DFT results

[DFT-PBEsol] Ca3AsCl3 in Pm-3m: volume per atom = 26.3 Å³ per atom
[PET-OMAD-S (machine-learned potential)] Na2PtO2 in Immm, +1.5% uniaxial strain along [001]: volume per atom = 13.7 Å³ per atom [lab value: unstrained Na2PtO2 (Immm): volume 13.71 Å³/atom (diffraction)]
[rev-vdW-DF2] PHF2 in P2_12_12_1, +1% isotropic strain within the (001) plane: volume per atom = 13.6 Å³ per atom
[DFT-PBE] ordered CrW0.5Mo0.5N2 in Cm, -1.2% isotropic strain within the (100) plane: volume per atom = 9.1 Å³ per atom
[PET-OMAD-S (machine-learned potential)] Sr2TiSnO6 (strontium titanium tin oxide) in P4/mmm, at a pressure of 4 GPa: volume per atom = 12.3 Å³ per atom
[DFT-PBEsol] LiAsSe2 in P4/mmm: volume per atom = 19.2 Å³ per atom [lab value: LiAsSe2 (Cc): volume 21.74 Å³/atom (100 K, diffraction)]
[GFN1-xTB (tight binding)] InGaAlP3 (indium gallium aluminum phosphide) in P3m1, -2% isotropic strain within the (0001) plane: volume per atom = 22.6 Å³ per atom
[DFT-PBEsol] ordered AgTa0.5Nb0.5O3 in R3, +3.6% isotropic strain within the (0001) plane: volume per atom = 12.4 Å³ per atom
[MACE-MPA-0 (machine-learned potential)] LaBN2 in P-1, -3% isotropic strain within the (010) plane: volume per atom = 12.5 Å³ per atom [lab value: unstrained LaBN2 (P-1): volume 12.64 Å³/atom (diffraction)]
[SCAN] ordered GaP0.4As0.4Sb0.2 in Imm2: volume per atom = 22.8 Å³ per atom
[PET-OMat-S (machine-learned potential)] Ti2TaMoAl12 intermetallic in P4/mmm: volume per atom = 15.6 Å³ per atom
[PBE+D3(BJ)] W3NbS7Se in P3m1: volume per atom = 18.0 Å³ per atom